| Compound | Space group | Case | experiment | Theory | Remark | Result |
|---|---|---|---|---|---|---|
| Zn₂HgS₃ (100) surface | Imm2, orthorhombic | 3.9-Å-thick slab | - | r2SCAN | - | calculated minimum vertical band gap 2.463 eV |
| Hf₄S₇Se | Cm, monoclinic | 2D form, 2-layer | - | HSE06+D3(BJ) | - | calculated minimum vertical band gap 1.852 eV; directionally averaged hole effective mass (harmonic mean) 0.254 m0 |
| ZrOTe | P4/nmm, tetragonal | 2D form, 1 monolayer | - | HISS+SOC | - | calculated minimum vertical band gap 1.685 eV; directionally averaged hole effective mass (harmonic mean) 0.261 m0 |
| CuThAsO (100) surface | P4/nmm, tetragonal | 3.9-Å-thick slab | - | HSE06 | - | calculated minimum vertical band gap 0.425 eV |
| α-AgVO3 | C2/c | - | - | HSE06 | - | calculated minimum vertical band gap 3.353 eV |
| Sc₂YN₃ (100) surface | P4/nmm, tetragonal | 8.2-Å-thick slab | - | PBEsol | doubtful: the gap is so narrow that the bands may be crossed or inverted | calculated minimum vertical band gap 0.037 eV |
| AgScSe₂ (001) surface | P2₁2₁2₁, orthorhombic | 13.1-Å-thick slab | - | HSE06 | - | calculated minimum vertical band gap 1.875 eV |
| ScCuSSe | C2/m | - | - | r²SCAN+D3(BJ) | - | calculated minimum vertical band gap 1.066 eV |
| CoHf₄P (101) surface | P4/mcc, tetragonal | 6.1-Å-thick slab | - | PBEsol | doubtful: the gap is so narrow that the bands may be crossed or inverted | calculated minimum vertical band gap 0.038 eV |
| TeSe2 | R-3m | sheet, 3 layers | - | HSE06+D3 | - | calculated minimum vertical band gap 0.942 eV |
| MgBa₂O₃ (001) surface | C2/c, monoclinic | 12.5-Å-thick slab | - | HSE06 | - | calculated minimum vertical band gap 3.845 eV |
| Sn₂GeSi (100) surface | Ama2, orthorhombic | 8.5 Å slab, dangling bonds saturated with H | - | HSE06 | - | calculated minimum vertical band gap 1.593 eV |
| Y₂CF₂ | P3̄m1, trigonal | - | - | PBEsol | - | calculated minimum vertical band gap 1.208 eV |
| InCdPS (112̄0) surface | R3m, rhombohedral | 6.2-Å-thick slab | - | HSE06 | - | calculated minimum vertical band gap 2.219 eV |
| SnMgSr (001) surface | Pnma, orthorhombic | 8.7-Å-thick slab | - | TM | - | calculated minimum vertical band gap 0.216 eV |
| Sn₄GeTe₅ | I4, tetragonal | - | - | PBEsol | - | calculated minimum vertical band gap 0.287 eV |
| MgCd3S3Se | Cm | (010) surface, 4.1 Å film | - | HSE06 | - | calculated minimum vertical band gap 3.336 eV |
| Sr₂P₂O₇ (110) surface | C2/m, monoclinic | 5.7-Å-thick slab | - | HSE12s | - | calculated minimum vertical band gap 5.571 eV |
| CrCa₂N₃ | P1̄, triclinic | - | - | HISS | - | calculated minimum vertical band gap 2.741 eV |
| Ga2Al3N5 | I4/mmm | (001) surface, 10.3 Å film | Ga2Al3N5 (alloy, P63mc): band gap = 5.0 eV (film, 10 K, band-edge photoluminescence peak) | HSE06 | - | calculated minimum vertical band gap 4.078 eV |
| Cd₃SeTe₂ (010) surface | Cc, monoclinic | 6.7-Å-thick slab | - | HSE06 | - | calculated minimum vertical band gap 2.172 eV |
| Hf₂CN₄ (101̄1) surface | P3̄m1, trigonal | 5.7-Å-thick slab | - | HSE06 | - | calculated minimum vertical band gap 4.018 eV |
| CsRbBr2F2 | I4mm | (100) surface, 4.2 Å film | - | PBEsol | - | calculated minimum vertical band gap 2.496 eV |
| SnK₂Br₄ (100) surface | C2/m, monoclinic | 18.6-Å-thick slab | - | HSE06 | - | calculated minimum vertical band gap 3.340 eV |
| Cs2KIrH6 | Fm-3m | (110) surface, 9.3 Å film | - | HSE06 | - | calculated minimum vertical band gap 2.737 eV |
| SiS2 | Pna21 | - | - | optB88-vdW | - | calculated minimum vertical band gap 3.224 eV |
| Zn₂Cd₃S₂Te₃ | Imm2, orthorhombic | - | - | HSE06 | - | calculated minimum vertical band gap 1.510 eV |
| CdTlAsBr₆ (112̄0) surface | P312, trigonal | 13.9-Å-thick slab | - | HISS+SOC | - | calculated minimum vertical band gap 3.922 eV |
| Sn₂SSe₃ | P1̄, triclinic | - | - | SCAN+rVV10 | - | calculated minimum vertical band gap 0.894 eV |
| Bi₂AcLi₃ (112̄0) surface | P3̄m1, trigonal | 7.1-Å-thick slab | - | HSE06 | - | calculated minimum vertical band gap 0.826 eV |
| Al₂GaScO₆ (101̄0) surface | P3̄m1, trigonal | 8.2-Å-thick slab | - | HSE06 | - | calculated minimum vertical band gap 4.078 eV |
| Au₃TlO₆ | C2/m, monoclinic | - | - | GW (G0W0@r²SCAN) | - | calculated minimum vertical band gap 2.404 eV |